Computed values

r2SCAN gives a substitutional bismuth impurity at the niobium site (Bi<sub>Nb</sub>) in a sheet of NbSe<sub>2</sub> (25% Bi doping) a work function of 5.7 eV.

rev-vdW-DF2 gives a 2D form of rhombohedral C (R-3m) (N = 3 layers) a cleavage energy of 0.4 J/m².

SevenNet-0 (machine-learned potential) gives Bi3GaO6 (R3) a bulk modulus of 79 GPa.

RPBE predicts that the (100) surface of beta-Ga2O3 (C2/m) (18.2 Å film) has an electron affinity of 4.8 eV. Measurements on it find an electron affinity of 4 eV (single crystal, (100) face, photoemission spectroscopy).

r2SCAN gives Rb2Al2As2O7 (Imm2) a density of 3.468 g/cm³, a mean distance to the nearest neighbour of 1.948 Å, a lattice constant a of 5.448 Å, a lattice constant b of 9.603 Å, a lattice constant c of 8.910 Å and a mean distance from Rb to its 5 nearest neighbours of 3.033 Å.

LDA gives rhombohedral ZnHgTe<sub>2</sub> (11-20) (R3m) (6.6 Å thick film) a surface energy of 0.3 J/m².

r2SCAN gives a neutral single vacancy (v<sub>Ge</sub>) (site 1 of 2) in tetragonal Ge (P4<sub>3</sub>2<sub>1</sub>2) (24-atom supercell, referenced to the pure elements) (remark: doubtful: it includes the strain energy of another functional's geometry) a formation energy of 2.5 eV.

PBE+D3(BJ) gives a neutral missing sulfur atom (v<sub>S</sub>) (site 2 of 4) in trigonal MoTaS<sub>4</sub> (P-3m1) (36-atom host supercell) a mean outward shift of the defect site's first shell of neighbours of 0.174 Å and a largest shift of a host atom of 0.352 Å.

PBE gives rhombohedral AlIn<sub>4</sub>P<sub>3</sub>As<sub>2</sub> (11-20) (R3m) (6.2 Å thick film) an electron affinity of 4.5 eV.

PBEsol gives a neutral silicon antisite on the germanium site (Si<sub>Ge</sub>) (site 1 of 2) in orthorhombic Ge<sub>3</sub>Si<sub>7</sub> (Imm2) (30-atom host supercell) a mean outward shift of the defect site's first shell of neighbours of -0.039 Å and a largest shift of a host atom of 0.040 Å.

HSE06 gives Ga substituting for Zn in HgZnSeTe (R3m) (1 in 7) (remark: doubtful) a computed widest gap near the Fermi level of 0.754 eV and a net spin moment of the cell of 1 μB.

r2SCAN gives a substitutional cadmium impurity at the zinc site (Cd<sub>Zn</sub>) in L12 Zn<sub>3</sub>Nb (1 of 24 replaced) (remark: doubtful: it includes the strain energy of another functional's geometry) a substitution energy of 0.7 eV.

PBE predicts that orthorhombic Ta<sub>2</sub>O<sub>5</sub> (010) (Cmmm) (19.7 Å thick film) has a surface energy of 0.6 J/m².

r2SCAN gives the (10-10) surface of RhCo (R-3m) (3.8 Å film) a work function of 4.6 eV.

r2SCAN gives tetragonal Nb<sub>4</sub>CN<sub>2</sub> (100) (I4/mmm) (4.4 Å thick film) a density of states within about 0.2 eV of the Fermi level of 0.589 states/eV per atom.

PBEsol predicts that orthorhombic PdPtSi<sub>2</sub> (100) (Pmn2<sub>1</sub>) (5.3 Å thick film) has a density of states within about 0.2 eV of the Fermi level of 0.417 states/eV per atom.

LDA gives the (100) surface of Al2Ga3P5 (I-4m2) (3.9 Å film) an electron affinity of 4.0 eV.

PBEsol predicts that the (110) surface of MoGeSi (I4mm) (6.9 Å film) has a work function of 4.3 eV.

LDA gives B1 ZrN (110) (4.8 Å thick film) a density of states within about 0.2 eV of the Fermi level of 0.578 states/eV per atom.

PBE+rVV10L predicts that a 2D form of rhombohedral GaAsP<sub>2</sub>Se<sub>6</sub> (R3) (N = 2 layers) has an electron affinity of 4.4 eV.

PBE+D3 predicts that CaCdC2O6 (R-3) has a computed band gap of 3.5 eV.

SevenNet-0 (machine-learned potential) predicts that a substitutional tantalum impurity at the niobium site (Ta<sub>Nb</sub>) in hexagonal MoNb<sub>2</sub>N<sub>3</sub> (P-6m2) (1 of 8 replaced) has a substitution energy of -0.1 eV.

PBE predicts that a substitutional gold impurity at the nickel site (Au<sub>Ni</sub>) in rhombohedral CoNiSi<sub>4</sub> (R-3m) (1 of 4 replaced) has a lattice constant a of 3.854 Å, a lattice constant c of 18.97 Å, a mean distance from the doped site to its 8 nearest neighbours of 2.518 Å and a change in volume per atom of 4.394 %.

PBEsol predicts that a neutral missing tin atom (v<sub>Sn</sub>) in trigonal SnGe<sub>2</sub> (P-3m1) (24-atom host supercell) has a density of states within about 0.4 eV of the Fermi level of 0.340 states/eV per atom.